First-principles data

PBE+D3(BJ) run on Bi3SbTe6 in R3m, -1% biaxial strain in the (0001) plane finished: atomic volume = 32.8 A^3/atom
PET-MAD-S 1.6 (machine-learned potential) run on tin dioxide in P3221, under 4 GPa finished: atomic volume = 13.8 A^3/atom [measured: SnO2 (P42/mnm) at ambient pressure: volume 11.97 Å³/atom (diffraction)]
PBEsol run on GeSi2N4 in Pm, under 5 GPa finished: atomic volume = 11.0 A^3/atom
RPBE run on intermetallic NiFe2 in Fm-3m finished: atomic volume = 14.2 A^3/atom
PBE run on SnSO5 in Pnma finished: atomic volume = 15.6 A^3/atom
MACE-MPA-0 (machine-learned potential) run on iron nickel boride (Fe2NiB3) in Cmcm, -3% biaxial strain parallel to (001) finished: atomic volume = 7.6 A^3/atom
MACE-MPA-0 (machine-learned potential) run on strontium indium vanadium oxide (Sr2InVO6) in Fm-3m finished: atomic volume = 13.1 A^3/atom
LDA run on H2CdO2 in Cm, -2% strain applied along the [100] axis finished: atomic volume = 9.3 A^3/atom [measured: unstrained H2CdO2 (Cm): volume 9.85 Å³/atom (diffraction)]
PW91 run on barium antimonate in P-31m, -1.2% biaxial strain parallel to (0001) finished: atomic volume = 16.5 A^3/atom [measured: unstrained BaSb2O6 (P-31m): volume 15.59 Å³/atom (294 K, diffraction)]
r²SCAN run on MgBi in P-6m2, +1% biaxial strain in the (0001) plane (remark: doubtful: it relaxed to a cell whose proportions differ from the given one's by over 8%) finished: atomic volume = 27.8 A^3/atom
MACE-MPA-0 (machine-learned potential) run on VTiNbO6 in Cm, -3% biaxial strain in the (001) plane finished: atomic volume = 11.9 A^3/atom
PBEsol run on γ-Ca2SiO4 in Pnma, +1% biaxial strain in the (100) plane finished: atomic volume = 13.8 A^3/atom [measured: unstrained Ca2SiO4 (Pnma): volume 13.72 Å³/atom (diffraction)]
PBEsol run on ordered Zr0.5Ti0.5N in P2/m, +2.4% strain applied along the [001] axis finished: atomic volume = 10.7 A^3/atom
GFN1-xTB (tight binding) run on ordered Sn0.25Si0.25Ge0.5 in R3m, +2.4% biaxial strain parallel to (0001) finished: atomic volume = 26.1 A^3/atom
PET-MAD-S 1.6 (machine-learned potential) run on lithium lead tungsten oxide (Li2PbWO6) in P4/m finished: atomic volume = 12.0 A^3/atom
MACE-MPA-0 (machine-learned potential) run on barium zirconium lead oxide (Ba3ZrPb2O9) in P4/mmm finished: atomic volume = 16.1 A^3/atom
PBEsol run on magnesium cadmium zinc oxide (MgCdZnO3) in P-3m1 finished: atomic volume = 10.7 A^3/atom
SevenNet-l3i5 (machine-learned potential) run on ordered Cd0.8Zn0.2Se0.2S0.8 in Cm, -2.4% strain applied along the [010] axis finished: atomic volume = 25.3 A^3/atom
SevenNet-l3i5 (machine-learned potential) run on delta′-niobium nitride in P63/mmc, initial symmetry P63/mmc finished: atomic volume = 11.0 A^3/atom [measured: volume 10.55 Å³/atom (diffraction)]
GFN1-xTB (tight binding) run on cobalt nickel silicide (CoNiSi4) in P4/mmm, -1% strain applied along the [001] axis finished: atomic volume = 14.1 A^3/atom
PBEsol run on bismuth titanium aluminum oxide (Bi2TiAlO6) in Fm-3m finished: atomic volume = 11.4 A^3/atom
LDA run on CdCl2-type nickel chloride in R-3m finished: atomic volume = 17.9 A^3/atom [measured: volume 20.31 Å³/atom (diffraction)]
PET-OMat-S (machine-learned potential) run on C14 TiCr2 in P63/mmc finished: atomic volume = 13.4 A^3/atom [measured: volume 14.05 Å³/atom (diffraction)]
LDA run on MnRh3B2C2 in P-6m2, +1.2% strain applied along the [0001] axis finished: atomic volume = 9.3 A^3/atom
PBE+U run on Bi2Ni2Al2O9 in Pbam finished: atomic volume = 12.7 A^3/atom
PBEsol run on ordered CdS0.5Se0.5 in R-3m finished: atomic volume = 21.0 A^3/atom
PBE+D3(BJ) run on As2SeTe2 in C2/m finished: atomic volume = 25.6 A^3/atom
MACE-MPA-0 (machine-learned potential) run on lithium indium oxide in Pna21, under 4 GPa finished: atomic volume = 12.7 A^3/atom
PET-OMat-S+D3(BJ) (machine-learned potential) run on ordered Mg0.5Zn0.5Bi2O6 in Pm finished: atomic volume = 13.6 A^3/atom
LDA run on Ge3N4 in P31c, +1% biaxial strain in the (0001) plane finished: atomic volume = 12.3 A^3/atom
PBE run on indium antimonide, +1% strain applied along the [110] axis finished: atomic volume = 36.7 A^3/atom [measured: unstrained InSb (F-43m): volume 33.85 Å³/atom (diffraction)]
PBEsol run on Ir2Cu3Al3 in P-6m2 finished: atomic volume = 14.4 A^3/atom